First-principles data

compound & space group & case & experiment & functional & remark & result \\
\hline
hcp Mg & - & - & - & r²SCAN & - & D(E) averaged from about 0.2 eV below to about 0.2 eV above EF 0.335 states/eV per atom; average electron speed at the Fermi level 10.48 10⁵ m/s \\
rock-salt LaS & - & (001) in-plane biaxial strain of +2% & - & WC & - & D(E) averaged from about 0.2 eV below to about 0.2 eV above EF 0.587 states/eV per atom; average electron speed at the Fermi level 6.747 10⁵ m/s \\
rock-salt ZrN & Fm-3m & - & ZrN (Fm-3m): plasma energy = 7.35 eV (film, 295 K, Drude-Lorentz fit to published optical spectra) & PBEsol & - & D(E) averaged from about 0.2 eV below to about 0.2 eV above EF 0.328 states/eV per atom; average electron speed at the Fermi level 10.30 10⁵ m/s; Drude plasma energy ħω_p averaged over directions 8.890 eV; product of resistivity and electron mean free path, averaged over directions 6.642 10⁻¹⁶ Ω m² \\
beta-NiZn & Pm-3m & on the lattice of NiAl & - & revPBE+SOC & - & D(E) averaged from about 0.2 eV below to about 0.2 eV above EF 0.586 states/eV per atom; average electron speed at the Fermi level 4.448 10⁵ m/s; maximum local spin moment 0.000 μB \\
rock-salt HfC & Fm-3m & at 4 GPa & - & r²SCAN & - & D(E) averaged from about 0.2 eV below to about 0.2 eV above EF 0.121 states/eV per atom; Drude plasma energy ħω_p averaged over directions 3.680 eV; product of resistivity and electron mean free path, averaged over directions 27.74 10⁻¹⁶ Ω m² \\
SnCa & Cmcm & - & - & PBE & - & D(E) averaged from about 0.2 eV below to about 0.2 eV above EF 0.507 states/eV per atom; average electron speed at the Fermi level 4.269 10⁵ m/s \\
Al2Re & P6_3/mmc & - & - & r²SCAN & - & D(E) averaged from about 0.2 eV below to about 0.2 eV above EF 0.319 states/eV per atom; Drude plasma energy ħω_p averaged over directions 3.623 eV; ωp (basal plane) 4.145 eV; ħω_p,c 2.240 eV; product of resistivity and electron mean free path, averaged over directions 19.43 10⁻¹⁶ Ω m²; ρλ perpendicular to the c-axis 15.44 10⁻¹⁶ Ω m² \\
Be & P6_3/mmc & ε = +2.4% along [0001], all other strain components zero & - & PBEsol & - & D(E) averaged from about 0.2 eV below to about 0.2 eV above EF 0.057 states/eV per atom; Drude plasma energy ħω_p averaged over directions 5.289 eV; ωp (basal plane) 5.680 eV; ħω_p,c 4.404 eV; product of resistivity and electron mean free path, averaged over directions 22.05 10⁻¹⁶ Ω m²; ρλ perpendicular to the c-axis 19.59 10⁻¹⁶ Ω m² \\
hcp Re & P6_3/mmc & +2.4% biaxial strain in (0001), no Poisson relaxation & - & AM05 & - & D(E) averaged from about 0.2 eV below to about 0.2 eV above EF 0.881 states/eV per atom; Drude plasma energy ħω_p averaged over directions 7.236 eV; ωp (basal plane) 6.662 eV; ħω_p,c 8.265 eV; product of resistivity and electron mean free path, averaged over directions 5.939 10⁻¹⁶ Ω m²; ρλ perpendicular to the c-axis 6.898 10⁻¹⁶ Ω m² \\
W2TiN3 & P-6m2 & - & - & PBE & - & D(E) averaged from about 0.2 eV below to about 0.2 eV above EF 0.374 states/eV per atom \\
IrCu & P-3m1 & - & - & LDA (VWN) & - & D(E) averaged from about 0.2 eV below to about 0.2 eV above EF 0.857 states/eV per atom; average electron speed at the Fermi level 4.131 10⁵ m/s \\
B2 CuPd & Pm-3m & [110] axis strained uniaxially by +2% & - & LDA & doubtful & D(E) averaged from about 0.2 eV below to about 0.2 eV above EF 0.712 states/eV per atom \\
AlAg2Mg & Fm-3m & - & - & LAK & - & D(E) averaged from about 0.2 eV below to about 0.2 eV above EF 0.205 states/eV per atom; average electron speed at the Fermi level 13.51 10⁵ m/s \\
A15 SnV3 & Pm-3n & - & - & r²SCAN & - & D(E) averaged from about 0.2 eV below to about 0.2 eV above EF 1.259 states/eV per atom \\
LaAg & Pm-3m & - & - & rSCAN & - & D(E) averaged from about 0.2 eV below to about 0.2 eV above EF 0.880 states/eV per atom; average electron speed at the Fermi level 5.202 10⁵ m/s \\
GaLiSb & P6_3/mmc & - & - & WC & - & D(E) averaged from about 0.2 eV below to about 0.2 eV above EF 0.202 states/eV per atom \\